Calculated properties

CaTl₂ intermetallic in P6₃/mmc | r2SCAN | bulk modulus: 37 GPa
Mg₄HfSn(CN₂)₂N₄ in P2/m | PBEsol | bulk modulus: 147 GPa
CuAuSiTe₃ in P2₁ | r2SCAN | bulk modulus: 57 GPa
scheelite-type strontium molybdate(VI) | r2SCAN+U | bulk modulus: 73 GPa [experimental value: bulk modulus 73 GPa (from elastic constants compiled in Landolt-Börnstein)]
La6Ni6P16S in Cm | r2SCAN | bulk modulus: 105 GPa
LaMgZnNbN4 in P1 | r2SCAN | bulk modulus: 108 GPa
Ga3Mo4Se10S in P321 | r2SCAN+rVV10 | bulk modulus: 41 GPa
Be₄Si₃P₂Se₃ in P4̄m2 | r2SCAN | bulk modulus: 88 GPa
rhombohedral ferric fluoride in R3̄c | r2SCAN+U | bulk modulus: 25 GPa [experimental value: bulk modulus 12 GPa (powder, high-pressure energy-dispersive X-ray diffraction)]
Ba₃Nb₃O₆(BO₃)₂ in P6̄2m | r2SCAN | bulk modulus: 147 GPa
Cs2Ni2(SeO4)3 in P213 | r2SCAN+U | bulk modulus: 60 GPa
calcium monotelluride in P6₃/mmc | r2SCAN | bulk modulus: 31 GPa [experimental value: CaTe (rock-salt, Fm-3m): bulk modulus 42 GPa]
AgScSeS in R3m | r2SCAN+rVV10 | bulk modulus: 77 GPa
Ta4CoSi in P4/mcc | r2SCAN | bulk modulus: 228 GPa
Mg₃Ta₄ReAu₄ intermetallic in P4/mmm | r2SCAN | bulk modulus: 140 GPa
NaLiPbSnBi₆ in R3m | r2SCAN+rVV10 | bulk modulus: 32 GPa
PdGeSe in Pca2₁ | r2SCAN+rVV10 | bulk modulus: 114 GPa
rhombohedral boron nitride | r2SCAN+D4 | bulk modulus: 143 GPa [experimental value: bulk modulus 33.4 GPa (rhombohedral, energy-dispersive XRD)]
manganese germanide (Mn₂Ge) in Pnma | r2SCAN | bulk modulus: 72 GPa
lithium metaborate in C2/m | r2SCAN | bulk modulus: 48 GPa
KSnBi intermetallic in R3m | r2SCAN | bulk modulus: 22 GPa
sodium niobium telluride (NaNbTe₂) in P6₃/mmc | r2SCAN | bulk modulus: 50 GPa
strontium tin arsenide (SrSn₂As₂) in R3̄m | r2SCAN | bulk modulus: 44 GPa
LaAg₄Cd₇ intermetallic in I4₁/a | r2SCAN | bulk modulus: 73 GPa